1. Ti2WAl5 (P4/mmm): r2SCAN DOS within ~0.2 eV of E$_F$ 0.473 states/eV per atom, Voigt–Reuss–Hill shear modulus 75.51 GPa, Hill-averaged Young's modulus 190.7 GPa, C11 190.8 GPa, C12 142.0 GPa, C13 80.40 GPa
2. orthorhombic AlCu (No. 59), fixed PtCu cell: PBEsol average nearest-neighbor distance 2.554 Å, mean bond length between the Al site and its 12 nearest neighbours 2.684 Å
3. sudburyite (PdSb) (P63/mmc): LDA DOS within ~0.2 eV of E$_F$ 0.438 states/eV per atom, mean magnitude of the group velocity on the Fermi surface 8.264 10⁵ m/s
4. trigonal Pd$_2$AuAgSn (No. 156): PBEsol C33 214.8 GPa, C44 19.02 GPa, directionally averaged bare plasma frequency 6.257 eV, ab-plane unscreened plasma frequency 6.601 eV, Drude plasma frequency for light polarized along c 5.504 eV, direction-averaged ρλ 10.54 10⁻¹⁶ Ω m²
5. rock salt HfC, (001) in-plane biaxial strain of +2%, no out-of-plane cell relaxation: PBEsol+SOC DOS within ~0.2 eV of E$_F$ 0.139 states/eV per atom, ΔE vs. the undeformed cell 18.55 meV per atom, average of the two in-plane principal stresses (tension taken as positive) 11.63 GPa
6. Ta2Si (I4/mcm), +1% biaxial strain in the (110) plane: PBEsol volume 16.0 Å³ per atom
7. Cu (Fm-3m), -2.4% biaxial strain in the (001) plane, other dimensions held: vdW-DF-cx DOS within ~0.2 eV of E$_F$ 0.278 states/eV per atom, mean magnitude of the group velocity on the Fermi surface 11.47 10⁵ m/s, directionally averaged bare plasma frequency 9.486 eV, ab-plane unscreened plasma frequency 9.480 eV, Drude plasma frequency for light polarized along c 9.499 eV, direction-averaged ρλ 6.323 10⁻¹⁶ Ω m² [lab value: unstrained Cu (Fm-3m): plasma energy = 8.76 eV (Drude fit to optical data), plasma energy = 9.04 eV (unscreened Drude value), plasma energy = 8.9 eV]
8. cubic GaP, (001) plane strained biaxially by +0.75%: PBEsol (remark: doubtful: the k-points may have missed a band edge, or a crossing of bands) CBM effective mass 0.33 m₀ [lab value: unstrained GaP (F-43m): electron mass = 0.35 m_e (298 K)]
9. orthorhombic ZnCu (No. 51): LDA enthalpy of formation -0.11 eV/atom [lab value: ZnCu (Pm-3m): formation enthalpy = -23.9 kJ/mol]
10. vacancy-ordered double perovskite Rb$_2$SnCl$_6$, at a pressure of 1.5 GPa: HSE06@PBE theoretical E$_g$^dir 3.745 eV [lab value: Rb2SnCl6 (Fm-3m) at ambient pressure: optical gap = 4.42 eV (powder, diffuse reflectance)]
11. L12 Zr$_3$Al: PBE (remark: doubtful: it includes the strain energy of another functional's geometry) enthalpy of formation -0.30 eV/atom
12. B11 ZrAg: r2SCAN enthalpy of formation -0.13 eV/atom